HgZnSSe in P3m1, (11-20) face, slab thickness = 4.1 Å
functional: PBEsol
electron affinity χ: 3.85 eV

Sc₂TaNbN₄ in P-6m2, (11-20) face, slab thickness = 7.7 Å
functional: AM05
remark: doubtful: it includes the strain energy of another functional's geometry
E_surf: 3.21 J m⁻²

GeSb₂Se₄ in R3m
functional: LDA
cell volume per atom: 24.3 A^3/atom

Cu2Sb-type MnAlGe in P4/nmm, (100) surface, 3.8 Å film
functional: PBE
D(E) averaged from about 0.2 eV below to about 0.2 eV above E_F: 0.807 states/eV per atom
spin polarisation in the vicinity of the Fermi level: -43.95 %
maximum local spin moment: 2.866 μ_B

FePTe₃ in R-3
functional: rev-vdW-DF2
length of lattice vector a: 6.844 Å
lattice parameter c: 17.14 Å
density: 6.730 g/cc
average nearest-neighbor distance: 2.477 Å
average interlayer spacing: 5.713 Å

Al₃P₂As in Imm2, (010) face, slab thickness = 5.9 Å
functional: r²SCAN
calculated direct band gap: 0.873 eV

CdSnO3 in R32, neutral Sn vacancy, 30-atom cell, from the pure elements
functional: r²SCAN
energy of formation: 11.12 eV

rock-salt HfC in Fm-3m, (001) surface, 9.3 Å film
functional: PBE
D(E) averaged from about 0.2 eV below to about 0.2 eV above E_F: 0.140 states/eV per atom

rock-salt erbium arsenide
functional: CHGNet 0.3.0 (machine-learned potential)
remark: not the ground state
cell volume per atom: 24.1 A^3/atom
experiment: volume 23.54 Å³/atom (diffraction)

silver aluminum telluride in R-3m
functional: r²SCAN
remark: doubtful
D(E) averaged from about 0.4 eV below to about 0.4 eV above E_F: 0.250 states/eV per atom

diamond cubic Si in Fd-3m, (110) surface, 9.6 Å film, hydrogen-capped
functional: rev-vdW-DF2
ionization potential: 4.89 eV

GeSi9 in Cm
functional: r²SCAN
length of lattice vector a: 12.81 Å
b lattice parameter: 3.865 Å
lattice parameter c: 9.462 Å

PtNiCuAl₃ in R3m
functional: r²SCAN
D(E) averaged from about 0.4 eV below to about 0.4 eV above E_F: 0.478 states/eV per atom

thallium hexafluorophosphate in R-3m, Pb_Tl, 1 out of 4
functional: PBEsol
length of lattice vector a: 5.433 Å
lattice parameter c: 14.31 Å
average distance from the dopant site to its 12 nearest neighbors: 3.081 Å
ΔV/V (per-atom volumes): -0.153 %

CaCu₂Si₂ in I4/mmm, (100) face, slab thickness = 6.1 Å
functional: MACE-MPA-0 (machine-learned potential)
E_surf: 1.14 J m⁻²

Ga₂TeSe in P6₃mc, 2D sheet, 2 layers thick
functional: LDA
remark: doubtful
electron affinity χ: 4.05 eV

GaY2N3 in P3m1, neutral Y vacancy (site 1 of 4), 36-atom cell, from the pure elements
functional: PBEsol
energy of formation: 9.92 eV

RuB2 in Pmmn, Au substituting for Ru, 1 in 8
functional: WC
remark: doubtful: it includes the strain energy of another functional's geometry
substitutional energy: 4.34 eV

RbCuTe in P4/nmm, (100) face, slab thickness = 9.4 Å
functional: PBE
electron affinity χ: 2.23 eV

Mg₃I₅Cl in P31m
functional: r2SCAN+D3(BJ)
G_Hill: 9.84 GPa
E_Hill: 24.81 GPa
mixing energy relative to MgI₂ and MgCl₂ in the P-3m1 structure: 21.32 meV/atom
Poisson's ratio (Hill): 0.260

Ta₂NbN₃ in Amm2, (010) face, slab thickness = 8.8 Å
functional: r²SCAN
remark: doubtful: it includes the strain energy of another functional's geometry
E_surf: 3.38 J m⁻²

rock-salt gallium nitride
functional: PET-OMat-S (machine-learned potential)
cell volume per atom: 9.8 A^3/atom
experiment: GaN (P63mc): volume 11.52 Å³/atom (diffraction)

Ta2NbC3 in P-3m1, Pb substituting for Ta, 1 in 8
functional: PBEsol
length of lattice vector a: 3.183 Å
lattice parameter c: 7.766 Å
average distance from the dopant site to its 6 nearest neighbors: 2.342 Å
ΔV/V (per-atom volumes): 3.394 %

WMo₃S₄Se₄ in P3m1, P_Se (site 4 of 4), dopant: P, 25%
functional: PBE+D3(BJ)
length of lattice vector a: 3.207 Å
lattice parameter c: 24.42 Å
average distance from the dopant site to its 3 nearest neighbors: 2.403 Å
ΔV/V (per-atom volumes): -1.953 %